DFT results

With r2SCAN+rVV10, we obtain for monoclinic La4N3(101) (C2/m, #12) a surface energy of 0.77 J/m2. With r2SCAN+rVV10, we obtain for monoclinic SrWN3 (C2/c, #15) a density of 6.51 g/cm³, an energy above competing phases of 141 meV/atom and a cohesive energy of 5.73 eV/atom. With HSE06 with spin-orbit coupling where it matters, at 300 K, we obtain for SnB4O7 (Pmn21) a density-of-states mass of the holes in HSE06 of 1.66 mₑ. With r2SCAN meta-GGA, we obtain for hexagonal Fe3GaAl2(20-23) (P6_3/mmc, #194) a surface energy of 1.67 J/m2. Calculations on Sr3Ga2O6 (R-3c) with r2SCAN meta-GGA yield a net magnetic moment of 0.00 μB/atom. With HSE06 hybrid DFT, we obtain for monoclinic CoGa7Al24N32 (Cm, #8) a computed band gap of 2.82 eV. With derived from r2SCAN, and from the RPA on the lowest face (on RPBE's orbitals, with r2SCAN's relaxation), we obtain for LiBeAs (P4/nmm) a Griffith toughness by the RPA of 0.292 MPa √m. With r2SCAN+rVV10, we obtain for Zr4Sb3 (I-43d) a net magnetic moment of 0.00 μB/atom. Calculations on Ba2Sc2O5 (Pbam) with r2SCAN, without spin-orbit coupling, over all directions yield a mean electron effective mass of 1.13 m_e. Calculations on trigonal CsK2Sb2Br9 (P-3m1, #164) with HSE06 hybrid DFT yield a computed least direct gap of 2.29 eV. Calculations on an indium-for-silicon substitution in monoclinic ordered ZnSiSb0.5As1.5 (C2, #5) with the study of a defect (r2SCAN, against HSE06's band edges) yield a defect's formation energy in mid-gap, under the growth that favours it of 0.25 eV. Calculations on hexagonal UCoGa(0001) (P-62m, #189) (slab: large) with r2SCAN meta-GGA yield an adsorption energy of O by r2SCAN of -2.89 eV. With DFT (PBEsol), we obtain for hexagonal Ti5P3 (P6_3/mcm, #193) a volume of 14.0 Å³/atom. Calculations on monoclinic Sc2Mn3Ir(021) (C2/m, #12) with r2SCAN meta-GGA yield a surface energy of 1.75 J/m2. Calculations on monoclinic In3AsS3 (Cm, #8) with r2SCAN meta-GGA yield a formation energy of -0.64 eV/atom. With r2SCAN0, we obtain for triclinic Ca7Hg(O2)8 (P1, #1) a net magnetic moment of 0.00 μB/atom. With DFT (PBEsol), we obtain for orthorhombic MgZr8(010) (Cmcm, #63) a surface energy of 1.66 J/m2. With r2SCAN meta-GGA, we obtain for SrAl2Si2 (P-3m1) a density of 2.90 g/cm³, an energy above competing phases of -63 meV/atom, a cohesive energy of 4.02 eV/atom and a states at Fermi level of 0.08 per eV per atom. Calculations on hexagonal GdPdCd (P-62m, #189) with r2SCAN meta-GGA (remark: the magnetic order is undecided) yield a net magnetic moment of 2.50 μB/atom. As measured, GdPdCd (P-62m) has a saturation moment per atom of 2.433 μB (4.2 K, magnetization at 5 T). With r2SCAN meta-GGA, we obtain for zinc in an interstitial position in rhombohedral Hf2Al4C5 (R-3m, #166) (remark: with one Al atom pushed out of its site) a voltage for one added Zn atom of -0.74 V and a volume that one added Zn atom takes up of 7.5 Å³. Calculations on the (11-20) surface of Cd4TeS3 (R3m) with r2SCAN+rVV10 yield an ionization energy of 5.69 eV. Calculations on orthorhombic Ti3MoRe2(130) (Cmmm, #65) with r2SCAN meta-GGA yield a surface energy of 2.66 J/m2. Calculations on BaMgSbF (P4/nmm) with r2SCAN meta-GGA yield a formation energy of -2.21 eV/atom. With r2SCAN meta-GGA, we obtain for hexagonal ScIr3B2 (P6/mmm, #191) a density of 13.85 g/cm³, an energy above competing phases of 57 meV/atom, a cohesive energy of 6.98 eV/atom and a states at Fermi level of 0.15 per eV per atom. With r2SCAN meta-GGA, we obtain for orthorhombic ytterbium orthoaluminate a computed least direct gap of 0.86 eV. As measured, it has an optical gap of 5.0 eV (295 K, optical absorption edge). Calculations on a (100) slab of monoclinic LiUO2(BO3) (P2_1/c, #14) with r2SCAN+rVV10 yield a semilocal electron affinity of 5.35 eV and a semilocal ionisation energy of 7.71 eV. Calculations on tetragonal Ta4NiGa (P4/mcc, #124) with r2SCAN meta-GGA yield an elongation of the equilibrium shape of 1, a flatness of the equilibrium shape of 1.03, a mean surface energy of the equilibrium shape of 2.76 J/m², a formation energy of a 5 nm particle of 0.058 eV per atom and a sphericity of the equilibrium shape of 0.97. Calculations on sulvanite-type copper niobium sulfide (P-43m, #215) with B3LYP yield a formation energy of -0.81 eV/atom. Calculations on monoclinic Ag2Zn(SCN)4 (C2/c, #15) with r2SCAN+rVV10 yield an elongation of the equilibrium shape of 1.223, a flatness of the equilibrium shape of 1.51, a share of the equilibrium shape on its main form of face of 46 %, a mean surface energy of the equilibrium shape of 0.26 J/m² and a formation energy of a 5 nm particle of 0.145 eV per atom. With r2SCAN+U, we obtain for Li3Ti2V3O10 (C2/m) a formation energy of -2.71 eV/atom. Calculations on hexagonal Zr5AlSn3(0001) (P6_3/mcm, #193) with r2SCAN meta-GGA yield a surface energy of 1.70 J/m2. With r2SCAN+rVV10, we obtain for Cu27Se20 (R3m) a net magnetic moment of 0.00 μB/atom.